revPBE gives hcp nickel [P6_3/mmc] (+3% biaxial strain parallel to (0001), zero out-of-plane strain) (remark: without LO-TO splitting) a highest-frequency Γ mode without LO–TO splitting of 265 cm⁻¹.
PET-MAD-S 1.6 (machine-learned potential) predicts that tantala [Cmmm] (+2.25% biaxial strain parallel to (001), zero out-of-plane strain) (remark: without LO-TO splitting) has a highest-frequency Γ mode without LO–TO splitting of 733 cm⁻¹.
PBEsol predicts that GeSi3 [C2] (remark: without LO-TO splitting) has a highest-frequency Γ mode without LO–TO splitting of 514 cm⁻¹. As measured, Si0.75Ge0.25 (diamond-type random alloy, Fd-3m) has a highest zone-centre phonon of 502 cm⁻¹ (film, 300 K, Raman scattering).
PET-MAD-S 1.6 (machine-learned potential) gives LiCaTl2 [F-43m] (remark: without LO-TO splitting) a highest-frequency Γ mode without LO–TO splitting of 239 cm⁻¹.
LDA predicts that In2AlAs3 [P3m1] (remark: without LO-TO splitting) has a highest-frequency Γ mode without LO–TO splitting of 355 cm⁻¹.
SevenNet-l3i5 (machine-learned potential) predicts that TaNbMo2P4 [P3m1] (remark: without LO-TO splitting) has a highest-frequency Γ mode without LO–TO splitting of 390 cm⁻¹.
LDA gives orthorhombic chromium monoboride (uniaxial [010] strain of +2%) (remark: without LO-TO splitting) a highest-frequency Γ mode without LO–TO splitting of 854 cm⁻¹.
r2SCAN gives InAlP2 [P-4m2] (under biaxial strain of +0.8% in the (001) plane) (remark: without LO-TO splitting) a highest-frequency Γ mode without LO–TO splitting of 408 cm⁻¹.
PET-OMat-S (machine-learned potential) gives TiWAl2 [P4/mmm] (remark: without LO-TO splitting) a highest-frequency Γ mode without LO–TO splitting of 301 cm⁻¹.
GFN1-xTB (tight binding) gives 2H-indium(III) arsenide (+3% biaxial strain parallel to (0001), zero out-of-plane strain) (remark: without LO-TO splitting) a highest-frequency Γ mode without LO–TO splitting of 212 cm⁻¹. As measured, InAs (P63mc) has a highest zone-centre phonon of 217.2 cm⁻¹ (nanostructure, 78 K, Raman scattering).
PET-OMat-S (machine-learned potential) gives RbSr3AsSe2 [P4/mmm] (remark: without LO-TO splitting) a highest-frequency Γ mode without LO–TO splitting of 178 cm⁻¹.
PBE predicts that CdCuS2 [R3m] (remark: without LO-TO splitting) has a highest-frequency Γ mode without LO–TO splitting of 298 cm⁻¹.
LDA gives InSbNAs [P3m1] (remark: without LO-TO splitting) a highest-frequency Γ mode without LO–TO splitting of 463 cm⁻¹.
PET-OMat-S (machine-learned potential) predicts that iron palladium [P3m1] (remark: without LO-TO splitting) has a highest-frequency Γ mode without LO–TO splitting of 240 cm⁻¹.
PET-OMat-S (machine-learned potential) predicts that hexagonal ferrous sulfide [P6_3/mmc] (at the lattice parameters of FeSe) (remark: without LO-TO splitting) has a highest-frequency Γ mode without LO–TO splitting of 225 cm⁻¹.
AM05 gives Pb2SeTe [P3m1] (remark: without LO-TO splitting) a highest-frequency Γ mode without LO–TO splitting of 120 cm⁻¹.
LDA gives GeBi2S4 [R-3m] (remark: doubtful: it relaxed to a cell whose proportions differ from the given one's by over 8%; without LO-TO splitting) a highest-frequency Γ mode without LO–TO splitting of 297 cm⁻¹.
PBE predicts that HgZnS2 [R3m] (under biaxial strain of +3% in the (0001) plane) (remark: without LO-TO splitting) has a highest-frequency Γ mode without LO–TO splitting of 298 cm⁻¹.
PET-OMat-S (machine-learned potential) gives Ru2CoRh [Pmm2] (remark: not the ground state; without LO-TO splitting) a highest-frequency Γ mode without LO–TO splitting of 253 cm⁻¹.
PET-OMat-S (machine-learned potential) predicts that InAl4As3Sb2 [R3m] (remark: without LO-TO splitting) has a highest-frequency Γ mode without LO–TO splitting of 353 cm⁻¹.
PBE gives SiGe [Pmm2] (remark: without LO-TO splitting) a highest-frequency Γ mode without LO–TO splitting of 461 cm⁻¹. In the lab, Si0.5Ge0.5 (diamond-type random alloy, Fd-3m) shows a highest zone-centre phonon of 490 cm⁻¹ (film, 300 K, Raman scattering).
r2SCAN gives Mo3InTe3 [P6_3/m] (remark: without LO-TO splitting) a highest-frequency Γ mode without LO–TO splitting of 277 cm⁻¹.
Stillinger-Weber (force field) gives Zn2SeTe [P-4m2] (remark: without LO-TO splitting) a highest-frequency Γ mode without LO–TO splitting of 314 cm⁻¹.
PET-MAD-S 1.6 (machine-learned potential) predicts that CsRbPtCl6 [F-43m] (2 GPa) (remark: without LO-TO splitting) has a highest-frequency Γ mode without LO–TO splitting of 343 cm⁻¹.
MACE-MPA-0+D3(BJ) (machine-learned potential) predicts that BeHgZnTe3 [Cm] (remark: without LO-TO splitting) has a highest-frequency Γ mode without LO–TO splitting of 476 cm⁻¹.
PBEsol predicts that MnNi [Pm-3m] (on the lattice of BeNi) (remark: without LO-TO splitting) has a highest-frequency Γ mode without LO–TO splitting of 336 cm⁻¹.
PBEsol gives GaAl3As3Bi [R3m] (remark: without LO-TO splitting) a highest-frequency Γ mode without LO–TO splitting of 360 cm⁻¹.
SevenNet-l3i5 (machine-learned potential) gives SnWO5 [I4mm] (remark: without LO-TO splitting) a highest-frequency Γ mode without LO–TO splitting of 964 cm⁻¹.
CHGNet 0.3.0 (machine-learned potential) gives InGa2N3 [I-4m2] (under biaxial strain of -1% in the (001) plane) (remark: without LO-TO splitting) a highest-frequency Γ mode without LO–TO splitting of 579 cm⁻¹.
PBE+D3(BJ) predicts that 2H-tin(IV) sulfide [P-3m1] (under biaxial strain of +1% in the (0001) plane) (remark: without LO-TO splitting) has a highest-frequency Γ mode without LO–TO splitting of 323 cm⁻¹. In the lab, unstrained SnS2 (P-3m1) shows a highest zone-centre phonon of 339 cm⁻¹ (single crystal, room-temperature far-infrared reflectivity).
PBE+D3(BJ) predicts that SbBr3 [C2/m] (-2.4% uniaxial strain along [100]) (remark: without LO-TO splitting) has a highest-frequency Γ mode without LO–TO splitting of 197 cm⁻¹.
PBEsol gives Hg3Sb [Pmmm] (remark: without LO-TO splitting) a highest-frequency Γ mode without LO–TO splitting of 103 cm⁻¹.